{"compound": "BaTeS2", "space_group": "P-42_1m, No. 113", "system": "(100) surface, d_slab = 10.8 Å", "method": "r2SCAN", "calculated smallest valence-to-conduction band gap at the same k-point [eV]": 1.391}
{"compound": "Mg3Zn2CdTe6", "space_group": "P31m, No. 157", "method": "PET-OMat-S (machine-learned potential)", "Hill-averaged shear modulus G_H [GPa]": 14.80, "isotropic Young's modulus in the Voigt–Reuss–Hill (VRH) scheme [GPa]": 39.07, "maximum phonon frequency at Γ (simulation cell) [1/cm]": 248.2, "ΔE_mix vs. P3m1 MgZnTe2 and P3m1 MgCdTe2 [meV per atom]": -3.162, "Poisson's ratio (Hill)": 0.320, "isotropic aggregate V_P [km s⁻¹]": 3.517}
{"compound": "rock-salt rubidium chloride", "space_group": "Fm-3m, No. 225", "system": "(001) surface, d_slab = 13.4 Å", "method": "HSE06@PBE", "E_vac − E_CBM [eV]": 1.01, "experimental value": "RbCl (Fm-3m): electron affinity = 0.5 eV (film, photoelectric yield with synchrotron radiation)"}
{"compound": "SnSi2CGe2", "space_group": "Imm2", "system": "(100) surface, 3.6 Å film", "method": "PBEsol", "calculated E_g [eV]": 0.76}
{"compound": "CuCo2S4", "space_group": "Fd-3m", "method": "PBE", "density of states within about 0.4 eV of the Fermi energy [states/eV per atom]": 0.488}
{"compound": "CaGe2", "space_group": "P-3m1", "system": "(11-20) surface, 18.3 Å film", "method": "LAK", "remark": "doubtful: the k-mesh, or the interpolation on it, may be too coarse", "work function Φ [eV]": 4.01}
{"compound": "SnGeBi2Sb2Te8", "system": "freestanding sheet", "method": "PBEsol", "remark": "doubtful", "valence band maximum below the vacuum level [eV]": 4.92}
{"compound": "ZrTiCu2", "space_group": "Cm, No. 8", "method": "r2SCAN", "density of states within about 0.4 eV of the Fermi energy [states/eV per atom]": 0.959}
{"compound": "ilmenite-type LiNbO3", "space_group": "R-3", "system": "(10-11) surface, 13.0 Å film", "method": "HSE06@PBE", "valence band maximum below the vacuum level [eV]": 8.60}
{"compound": "Mg2AuAgZn2", "space_group": "P-6m2, No. 187", "method": "PBEsol", "density of states within about 0.4 eV of the Fermi energy [states/eV per atom]": 0.253}
{"compound": "TiCrO4", "space_group": "Cmmm, No. 65", "system": "(010) surface, d_slab = 13.0 Å", "method": "revPBE+U", "work function Φ [eV]": 6.35}
{"compound": "Al2GaBNP3", "space_group": "Amm2, No. 38", "system": "C substitutional on N, site fraction 1/4", "method": "PBE", "remark": "doubtful: it includes the strain energy of another functional's geometry", "substitution energy [eV]": 2.27}